Formula	Space group	System	Theory	Result	measured
monoclinic Al18 Ga4 Mg2 Na2 Ni1 O41 Ti2	Cm	-	r²SCAN	calculated E_gap 1.62 eV	-
garnet-type La3Sc2Ga3O12	-	-	r²SCAN	G 75 GPa; tensile modulus 192 GPa	-
rhombohedral K1 Nb1 Se2	R3m	-	HSE	calculated smallest direct band-gap energy E_g,dir 1.39 eV; calculated E_g (with SOC) 1.19 eV	-
orthorhombic Rh1 W1	Pmma	isolated Cu impurity	r²SCAN	dilute heat of solution of Cu 0.57 eV; solution energy of Cu at the solubility limit 0.57 eV; ΔV_rel(Cu) -2.8 Å³; ΔH_sol(saturation) − ΔH_sol(elemental reference) 0.00 eV	-
triclinic Ca16 Hf15 O48 Te1	P1	-	PBE0	formation energy -3.37 eV atom⁻¹	-
tetragonal Mo1 Pt8	I4/mmm	-	r²SCAN	G 86 GPa; tensile modulus 233 GPa	-
tetragonal H2 Mg1 O4 Pt1	P4_2/m	-	r²SCAN	crystal density 5.69 g/cc; formation energy with respect to competing phases 62 meV atom⁻¹; cohesive energy of the solid 4.31 eV atom⁻¹	-
hexagonal Os3 Tc1	P6_3/mmc	-	r²SCAN	formation energy -0.08 eV atom⁻¹	-
orthorhombic Al2 Mg1 O4	Imma	-	HSE	atomic volume 9.4 Å³/atom	Al2 Mg1 O4 (Fd-3m): volume 9.42 Å³/atom (diffraction)
(100)-oriented tetragonal Al1 Fe2 Mn1 surface	I4/mmm	-	r²SCAN	work function φ 4.15 eV	-
(001)-oriented tetragonal Ba2 O4 Ti1 surface	I4/mmm	-	r²SCAN	surface energy σ 0.42 J/m^2	-
monoclinic Ca2 Cu1 O6 Ru1	P2_1/c	-	r²SCAN	site magnetic moment (max.) 1.34 μB; μ_0M 0.00 T; magnitude of the spin polarization at the Fermi level 0.00 %; energy change from FM to the most stable non-FM ordering -56 meV per magnetic atom	-